With r2SCAN+rVV10, we obtain for TiCuLi$_3$Se$_4$ (space group #111) a ΔE$_f$ of -1.15 eV/atom.

Calculations on TiRb$_2$O$_3$ (space group #11) with HSE06 yield a computed minimum vertical gap between the valence and conduction bands of 5.09 eV.

Calculations on GaZnSc (space group #186) with r2SCAN+rVV10 yield a spectral width of the hyperbolic region of 0.02 eV, a C* of 8, a color coordinate L* of 77, an a* of 3, a b* of 7 and a lowest of the three principal plasma energies of 1.67 eV.

With self-consistent phonons (a learned potential corrected by r2SCAN, on DFT's structure as the potential relaxed it when warm), we obtain for MoZnN$_2$ (space group #194) (temperature: 300) a lowest static phonon frequency in the supercell at 300 K (SCPH, r2SCAN-corrected potential) of 31 cm^-1, a SCPH static frequency of the lowest cell-doubling phonon at 300 K with an r2SCAN-corrected MLIP of 31 cm^-1, a static-limit frequency of the softest q = 0 optical phonon at 300 K from SCPH with a machine-learned force field corrected to r²SCAN of 49 cm^-1, an anharmonicity measure σ at 300 K from SCPH with an r2SCAN-corrected potential of 0.16, a mean atomic volume at 300 K by SCPH with an r²SCAN-corrected machine-learned force field of 9.97 Å3/atom and a F$_{vib}$(300 K, SCPH, r2SCAN-corrected MLIP) of 46.6 meV/atom.

With r2SCAN+rVV10, we obtain for SrThN2 (space group R-3m) a conduction-band density of states effective mass of 1.10 m_0, an electron effective mass in the lightest direction of 0.43 m_0, a largest principal value of the conduction-band effective mass tensor of 0.46 m_0, a splitting between the lowest and next conduction bands at the conduction band minimum of 3.14 eV, a m*$_{DOS}$,h of 2.61 m_0 and a smallest principal effective mass of holes of 0.80 m_0.

With r2SCAN, we obtain for PtBaAs (space group #198) a flat-surface absorptance averaged over the solar spectrum of 57 %, a plasmonic quality factor −ε$_1$/ε$_2$ at 633 nm of 0.00, a R(633 nm) of 39 % and a light transmittance τ$_v$ of a layer of thickness 10 nm under daylight illumination of 35 %.

Calculations on Al$_2$MgTe$_2$S$_2$ (space group #166) with r2SCAN+rVV10 yield a density of 3.62 g/cc, an energy relative to the most stable decomposition products of 11 meV/atom and a cohesive energy of the solid of 3.96 eV/atom.

With PBEsol, we obtain for Ni$_4$Ho$_3$CaB$_{16}$ (space group #107) a shear modulus of 141 GPa and a Young's modulus of 340 GPa.

Experimentally, CdAs2 (I4122) has a hole mass of 0.346 m_e (in the basal plane, cyclotron resonance). Calculations on CdAs$_2$ (space group #98) with r2SCAN+rVV10 yield a largest principal effective mass of holes of 0.63 m_0, a VB1–VB2 splitting at the VBM of 0.50 eV, a minimum energy separation to the next conduction band for states near the CBM of 1.91 eV, a smallest separation ΔE$_{min}$ to the next band for near-edge hole states of 0.41 eV, a splitting between the spin-up and spin-down conduction band minima of 0.00 eV and a magnitude of the exchange splitting of the valence band edge of 0.00 eV.

Calculations on Ce3GeO8 (space group I-42m) with r2SCAN yield a ΔE$_f$ of -3.19 eV/atom.

Calculations on BS2 (space group P21/c) with an independent-particle absorption spectrum (r2SCAN, shifted to HSE06's gap) yield a refractive-index anisotropy at 589 nm of 0.738, an index of refraction n for 589 nm light of 2.17 and a computed energy of the absorption threshold above the fundamental gap of 0.10 eV.

With r2SCAN+rVV10, we obtain for LaK$_2$ClF$_4$ (space group #123) an isochoric thermal pressure coefficient γ$_V$ at 300 K from r²SCAN of 2.82 MPa/K.